DFT results

compound & symmetry & system & lab value & functional & remark & volume [Å³/atom] \\
\hline
Nb2RuPt3Si4 & P-4m2 & at 15 GPa & - & GGA-PBEsol & - & 14.4 \\
Ta4SiC5 & R3m & - & - & rev-vdW-DF2 & - & 12.7 \\
MnRh2WO8 & Cmmm & -2.4% biaxial strain in the (100) plane & - & r²SCAN & - & 10.1 \\
Sn4S6TeSe & Pm & - & - & r2SCAN+D3(BJ) & - & 25.7 \\
BaMgInGa2 & F222 & - & - & PET-OMat-S (machine-learned potential) & - & 26.2 \\
Fe-Mn-Pt-Ni compound FeMn2PtNi4 & Pmmm, no. 47 & - & - & HISS & not the ground state & 13.3 \\
Ba2ScBiO6 & Fm-3m & - & - & r²SCAN & - & 14.8 \\
C5 Nb1 Si3 W1 & P3m1, no. 156 & - & - & GGA-PBEsol & - & 11.5 \\
molybdenum chromium carbide Mo2Cr3C2 & C2/m, no. 12 & +2.4% axial strain in the [100] direction & - & HSE06 & - & 10.3 \\
zinc hafnium oxide ZnHfO3 & I4/mcm, no. 140 & - & - & LDA & - & 11.8 \\
CS2 (carbon disulfide) & R-3c, no. 167 & - & - & MACE-MPA-0+D3(BJ) (machine-learned potential) & doubtful: it relaxed to a cell whose proportions differ from the given one's by over 8% & 26.1 \\
Ba1 Fe1 Lu1 O6 Sr1 & F-43m, no. 216 & - & - & MACE-MPA-0 (machine-learned potential) & - & 13.7 \\
barium technetium sulfide Ba2TcS4 & I4/mmm, no. 139 & - & - & SevenNet-l3i5 (machine-learned potential) & - & 25.3 \\
CsCl-type RhGa & - & - & volume = 13.55 Å³/atom (diffraction) & rSCAN & - & 13.5 \\
Ti-Ta-Al compound TiTaAl & P63/mmc, no. 194 & - & - & EAM (force field) & - & 18.2 \\
Co-Pt-Ni compound CoPt2Ni9 & P-3m1, no. 164 & - & - & GGA-PBEsol & - & 11.3 \\
C10H10F4N2Zn & P21/c, no. 14 & - & - & rVV10 & - & 9.6 \\
Pt7Co & Fm-3m & - & - & r²SCAN & - & 15.0 \\
C4H5BrN2O & P-1, no. 2 & under an applied pressure of 3 GPa & C4H5BrN2O (P-1) at ambient pressure: volume = 11.53 Å³/atom (293 K, diffraction) & HSE06+D3(BJ) & - & 9.4 \\
infinite-layer LaNiO2 & - & under an applied pressure of 5 GPa & - & OFR2 & - & 12.4 \\
Hf-Sn compound Hf3Sn & P63/mmc, no. 194 & - & - & GGA-PBEsol & - & 20.9 \\
ReMo3S7Se & P3m1 & - & - & rVV10 & - & 18.9 \\
U-Rh-Pb compound URh2Pb2 & I4/mmm, no. 139 & - & - & rVV10 & - & 23.7 \\
barium silver bromide BaAgBr6 & R-3m, no. 166 & - & - & r²SCAN & - & 31.6 \\
Sr-Mg-Co-Ga compound SrMgCoGa2 & P4/mmm, no. 123 & treated as non-magnetic & - & GGA-PBEsol & - & 20.2 \\
zircon-type ytterbium arsenate & - & +3% axial strain in the [001] direction & unstrained YbAsO4 (I41/amd): volume = 12.64 Å³/atom (293 K, diffraction) & r²SCAN & - & 12.7 \\
Hg-Al compound HgAl8 & I4/mmm, no. 139 & - & - & r²SCAN & - & 16.7 \\
B3 magnesium telluride & - & - & MgTe (P63mc): volume = 32.42 Å³/atom (diffraction) & GGA-PBEsol & - & 33.4 \\
urea (CH4N2O) & - & under an applied pressure of 6 GPa & CH4N2O (P-421m) at ambient pressure: volume = 9.11 Å³/atom (293 K, diffraction) & HSE06+D3 & - & 7.4 \\
C3H3N7O3 & P-1, no. 2 & biaxial ε_∥ = +0.8%, (100) plane & unstrained C3H3N7O3 (P-1): volume = 10.86 Å³/atom (150 K, diffraction) & r2SCAN+D3(BJ) & - & 10.8 \\
UIrGa5 & P4/mmm & - & volume = 17.96 Å³/atom (diffraction) & MACE-MPA-0 (machine-learned potential) & - & 18.5 \\
As3 In7 P4 & R3m, no. 160 & R3m-type order, 43% pairs of dissimilar atoms & - & SevenNet-l3i5 (machine-learned potential) & - & 27.8 \\